crystal & symmetry & case & functional & remark & result & experiment \\
\hline
HfGeSi & Fdd2 & - & r2SCAN & - & DOS near E$_{F}$ (about ±0.2 eV) 0.284 states/eV per atom & - \\
TlBi & Pm-3m & - & PBE & - & DOS near E$_{F}$ (about ±0.2 eV) 0.595 states/eV per atom & - \\
YAlO$_{3}$ & R3m & - & PBEsol & - & ρ$_{calc}$ 4.485 g/cm^3; mean nearest-neighbour distance 2.004 angstrom; lattice constant a 3.406 angstrom; lattice constant c 36.25 angstrom; average distance from the Y site to the atoms in its nearest-neighbour shell 2.193 angstrom & YAlO3 (Pnma): density = 5.37 g/cm³ (298 K, Ce-activated) \\
MgAl & R-3m & - & PBEsol & - & volume 19.1 Å³ per atom & - \\
Cu3HgC & Pm-3m & -1.2% biaxial strain in the (001) plane & PBEsol & - & DOS near E$_{F}$ (about ±0.2 eV) 0.289 states/eV per atom & - \\
SiSe$_{2}$ & Ibam & - & PBE+D3 & - & hole effective mass (harmonic mean over directions) 1.413 m₀ & - \\
InGa$_{3}$Al$_{2}$N$_{6}$ & Cm & (001) plane strained biaxially by +3% & LDA & - & volume 11.8 Å³ per atom & - \\
LiAlS$_{2}$ & P3m1 & - & r²SCAN+D3(BJ) & - & heat of formation -1.38 eV/atom & - \\
Al2SbAs & P-4m2 & - & SevenNet-0 (machine-learned potential) & - & bulk modulus B 56 GPa & - \\
Zr$_{2}$S$_{3}$Se & - & two-dimensional crystal & SevenNet-l3i5 (machine-learned potential) & - & heat of formation -1.47 eV/atom & - \\
Mg$_{7}$ZnO$_{8}$ & P2/m & (010) plane strained biaxially by -1.5% & rigid-ion Morse (force field) & - & volume 9.3 Å³ per atom & - \\
ScGe$_{2}$SbSe$_{5}$ & P3m1 & - & HSE06 & - & calculated energy band gap 0.95 eV & - \\
YHg & Pm-3m & - & CHGNet 0.3.0 (machine-learned potential) & - & polycrystalline longitudinal elastic wave velocity v$_{l}$ 2.775 km s⁻¹; aggregate shear-wave velocity V$_{S}$ 0.969 km s⁻¹; Θ$_{D}$ (elastic) 110.7 K & - \\
HgZn5S4Se2 & Cm & - & SevenNet-0+D3(BJ) (machine-learned potential) & without LO-TO splitting & highest optical phonon frequency at Γ 287 cm-1 & - \\
W2S3Se & - & sheet, +0.5% uniaxial strain in its plane, at right angles to a shortest lattice vector & CHGNet 0.3.0+D3(BJ) (machine-learned potential) & - & strain energy 0.186 meV/atom; 2D uniaxial stress σ (positive in tension) 0.414 N/m & - \\
TiAg$_{3}$ & Pm-3m & - & PBEsol & - & min. optical phonon freq. at Γ (imag. as negative) 100.4 cm-1 & - \\
K$_{3}$Mo$_{2}$Cl$_{9}$ & P6$_{3}$/mmc & - & PBE & - & volume 28.1 Å³ per atom & K3Mo2Cl9 (P63/m): volume = 25.91 Å³/atom (diffraction) \\
Si$_{3}$N$_{4}$ & Fd-3m & lattice parameters set to Ge$_{3}$N$_{4}$ values & PET-OMat-S (machine-learned potential) & - & bulk modulus B 112 GPa & unstrained Si3N4 (β, P63/m): bulk modulus = 225 GPa (ceramic, sintered with 2 wt% Al2O3 and 6 wt% Y2O3, over 99.5% dense) \\
KYS$_{2}$ & R-3m & - & PET-MAD-S 1.6+D3(BJ) (machine-learned potential) & - & volume 25.4 Å³ per atom & volume = 25.54 Å³/atom (293 K, diffraction) \\
CoPd$_{2}$NiGe$_{4}$ & Pm & (001) plane strained biaxially by -1% & PBEsol & - & DOS near E$_{F}$ (about ±0.2 eV) 0.307 states/eV per atom; strain energy 2.082 meV/atom; direction-averaged in-plane stress σ$_{ip}$ (positive for tension) -2.315 GPa & - \\
Mg3ZnF8 & Cmmm & - & HSE06@PBE & - & calculated energy band gap 8.14 eV & - \\
thortveitite (Sc2Si2O7) & C2/m & - & PBEsol & doubtful & hole effective mass (harmonic mean over directions) 3.147 m₀ & - \\
ScGaO$_{3}$ & R32 & at 8 GPa & PBE & doubtful & hole effective mass (harmonic mean over directions) 1.436 m₀ & - \\
PbSn & R-3m & - & MACE-MPA-0 (machine-learned potential) & - & total energy with respect to the I-4m2 structure -61.09 meV/atom & - \\